MnNaAsO₄ [No. 82] | r2SCAN | volume: 15.7 Å³/atom; vs experiment: MnNaAsO4 (Pnma): volume = 12.76 Å³/atom (diffraction)
SnSe₃ (tin selenide) [No. 129] | HSE06 | volume: 26.2 Å³/atom
NaAlTe2 [I-42d] | HSE06 | volume: 34.0 Å³/atom
Ir₈Li₃CuGe₄ (iridium lithium copper germanide) [No. 139] | PBEsol | volume: 13.0 Å³/atom
CuAlGaTe₄ (copper aluminum gallium telluride) [No. 16] | r2SCAN | volume: 29.7 Å³/atom
NiMn2TiO6 [R3] | PET-OMat-S (machine-learned potential) | volume: 10.6 Å³/atom
NbOBrI₂ [No. 12], (010)-plane biaxial strain: -1% | r²SCAN+D3(BJ) | volume: 28.8 Å³/atom
CdPb₃SSe₃ [No. 99], (001)-plane biaxial strain: +1% | LDA | volume: 25.9 Å³/atom
V-Cr-Ru compound V₄CrRu₃ [No. 123] | PET-OMat-S (machine-learned potential) | volume: 13.2 Å³/atom
Co-Ag compound CoAg [No. 166] | EAM (force field) | volume: 14.3 Å³/atom
C₅FeO₅ [No. 15] | HSE06+D3 | volume: 15.9 Å³/atom; vs experiment: volume = 16.01 Å³/atom (diffraction)
In₅GaP₆ (indium gallium phosphide) [No. 156], (0001)-plane biaxial strain: +2% | PBEsol | volume: 25.3 Å³/atom
La-Cu-Au compound La₂Cu₂Au₃ [No. 12] | MACE-MPA-0 (machine-learned potential) | volume: 21.3 Å³/atom
InSbO4 [Cmcm] | PBEsol | volume: 14.5 Å³/atom
Mn2Co3Ge [P-3m1], at 6 GPa | PBEsol | volume: 11.0 Å³/atom
Sn₂H₂Cl₄ [No. 14], at 1.5 GPa | rVV10 | volume: 22.2 Å³/atom
Y₂S₃ (yttrium sulfide) [No. 70], (001)-plane biaxial strain: +1% | PBEsol | volume: 25.4 Å³/atom; vs experiment: unstrained Y2S3 (P21/m): volume = 23.57 Å³/atom (293 K, diffraction)
alpha-PbO2-type MgH₂, +0.8% [010] uniaxial strain | HSE06 | volume: 9.9 Å³/atom; vs experiment: unstrained MgH2 (P42/mnm): volume = 10.27 Å³/atom (diffraction)
HfAl₂F₈ (hafnium aluminum fluoride) [No. 12] | LDA | volume: 12.6 Å³/atom
Ga₃AsTe₃ [No. 160], at 1.5 GPa | r2SCAN (remark: doubtful: it relaxed to a cell whose proportions differ from the given one's by over 8%) | volume: 28.5 Å³/atom
Cu5Ge [C2/m], -2.4% biaxial strain in the (100) plane | MACE-MPA-0 (machine-learned potential) | volume: 12.2 Å³/atom
Sb2Te3 [R-3c] | LDA | volume: 34.2 Å³/atom; vs experiment: Sb2Te3 (R-3m): volume = 31.24 Å³/atom (diffraction)
Cr-Pt-Ni compound CrPt₄Ni₃ [No. 139], -1.2% [001] uniaxial strain | r2SCAN (remark: doubtful) | volume: 13.3 Å³/atom
Ti-W-Hf compound Ti₂WHf₃ [No. 123] | MACE-MPA-0 (machine-learned potential) | volume: 19.7 Å³/atom
SrMoO₄ (strontium molybdenum oxide) [No. 141] | optB88-vdW | volume: 16.8 Å³/atom; vs experiment: SrMoO4 (I41/a): volume = 14.59 Å³/atom (diffraction)
Ti-Co-Al-Cu compound Ti₂Co₄AlCu [No. 123], at 10 GPa | HSE06 | volume: 11.2 Å³/atom
SnCd₄S₄Te [No. 160] | PBEsol | volume: 21.8 Å³/atom
ordered Ta₀.₂Nb₀.₈W [No. 123] | r2SCAN | volume: 16.8 Å³/atom
Ti-Nb-Cu compound Ti₄NbCu₃ [No. 123] | r2SCAN | volume: 15.2 Å³/atom
ordered In₀.₈Ga₀.₂N [No. 82] | HSE12 | volume: 14.4 Å³/atom
CaF₂ (calcium fluoride) [No. 62] | LDA | volume: 11.5 Å³/atom; vs experiment: CaF2 (Fm-3m): volume = 13.59 Å³/atom (diffraction)
Zr2CoNiSi2 [C2/m], +0.75% uniaxial strain along [100] | PBEsol | volume: 14.5 Å³/atom